Computed values

Within HSEsol, Bi₂Br₇Cs [P-1] is found to have a theoretical electronic band gap of 3.7 eV.
K₂Na₂O₃ [P-6m2] was studied in HSE06, where its theoretical electronic band gap equals 3.5 eV.
alpha-Mg₂O₄Si was studied in GW (G₀W₀@r²SCAN), where its theoretical electronic band gap equals 8.4 eV. Experimentally, it has a band gap of 8.7 eV (forsterite, 300 K, normal-incidence specular reflectance).
Within DD-r²SCANH with spin-orbit coupling, CsIrO₄ [C2/c] is found to have a theoretical electronic band gap of 3.1 eV.
Within HSE06, Cd₂LuNbO₆ [R3] is found to have a theoretical electronic band gap of 4.1 eV.
K₄O₅Te [I4] was studied in DD-RSH-CAM with spin-orbit coupling, where its theoretical electronic band gap equals 6.1 eV.
BeMn2O4 [Pnma] was studied in HSE06, where its theoretical electronic band gap equals 2.0 eV.
Al₇Pt₄Y₃ [Immm] was studied in PBE, where its theoretical electronic band gap equals 0.0 eV.
Within HSE06, 1T-Cl₂V is found to have a theoretical electronic band gap of 4.3 eV.
Te₅Th₂ [P4₂/nmc] was studied in r²SCAN+rVV10, where its theoretical electronic band gap equals 0.0 eV.
Within HSE06, ordered AuBr₀.₇₅Cl₀.₂₅ [Imm2] is found to have a theoretical electronic band gap of 2.5 eV.
Within HSE06, TlIrO3 [R-3] is found to have a theoretical electronic band gap of 0.0 eV.
Within HSE06, F₂Fe₂OSe₂Sr₂ [I4/mmm] is found to have a theoretical electronic band gap of 2.8 eV.
KNb₃O₁₀Ra₂ [Pm] was studied in HSE06, where its theoretical electronic band gap equals 2.2 eV.
Within HSE06, P₂Rb₃Sc [Ibam] is found to have a theoretical electronic band gap of 1.4 eV.
Within PBEsol, AuScO2 [R-3m] is found to have a theoretical electronic band gap of 1.8 eV.
Zn2GeTe4 [I-4] was studied in HSEsol, where its theoretical electronic band gap equals 0.9 eV.
Within r²SCANh, BeClF [Pna2₁] is found to have a theoretical electronic band gap of 7.7 eV.
Within r²SCAN+U+rVV10, CoO₂ [I-42d] is found to have a theoretical electronic band gap of 1.4 eV.
Within r²SCAN+U, F₄KMn [P2₁/c] is found to have a theoretical electronic band gap of 2.2 eV.
Hf₂InNbO₈ [P1] was studied in HSE06, where its theoretical electronic band gap equals 4.5 eV.
Within PBE, BF₆Rb₃ [Fm-3m] is found to have a theoretical electronic band gap of 6.0 eV.
Within PBE, ZrNbMoB7 [R-3m] is found to have a theoretical electronic band gap of 0.0 eV.
Zr2Ti3SiSb3 [P63/mcm] was studied in r²SCAN+rVV10, where its theoretical electronic band gap equals 0.0 eV.
CoH₆Na₃ [Fm-3m] (start: HSE06) was studied in GW (G₀W₀@HSE06), where its theoretical electronic band gap equals 4.7 eV.
B₂BaF₂O₃ [C2] was studied in HSE06, where its theoretical electronic band gap equals 8.2 eV.
Within r²SCAN+U, CoCs₂Fe₂O₆ [I-42d] is found to have a theoretical electronic band gap of 1.8 eV.
CaSiF6 [R-3] was studied in HSE06, where its theoretical electronic band gap equals 10.2 eV.
BaCu2Se2 [Pnma] was studied in HSE06, where its theoretical electronic band gap equals 1.7 eV. In experiments on it, the optical gap is 1.8 eV (roughly, at room temperature, by optical transmission and diffuse reflectance, on a polycrystal).
Within r2SCAN, Cr₄FeS₈ [F-43m] is found to have a theoretical electronic band gap of 0.0 eV.
F₄HgLu₂S₂ [P-3m1] was studied in G0W0 with spin-orbit coupling, where its theoretical electronic band gap equals 2.9 eV.
Within HSEsol, Ge₃S₄Te₂ [Fdd2] is found to have a theoretical electronic band gap of 2.4 eV.